First-principles data

WAlSi [P3212, no. 153] / DFT (r2SCAN) / formation energy: -0.3 eV per atom
Sr3(BO3)P [P63/mmc] / DFT (r2SCAN) / formation energy: -2.6 eV per atom
ZrRh2Cu [Fm-3m, no. 225], no spin / r2SCAN+rVV10 / formation energy: -0.6 eV per atom
Y4HfN5 [I4/m, no. 87] / DFT (r2SCAN) / formation energy: -2.0 eV per atom
tetragonal BaO2 / DFT (r2SCAN) / formation energy: -2.1 eV per atom [expt.: formation enthalpy = -634.2 kJ/mol (298 K, Kubaschewski thermochemical tables)]
Ba3Fe2O6 [R-3, no. 148] / r2SCAN+U / formation energy: -2.4 eV per atom
ScMg3Zn4 [P4/mmm, no. 123] / DFT (r2SCAN) / formation energy: -0.2 eV per atom
AgAsO3 [R-3, no. 148] / DFT (r2SCAN) / formation energy: -1.0 eV per atom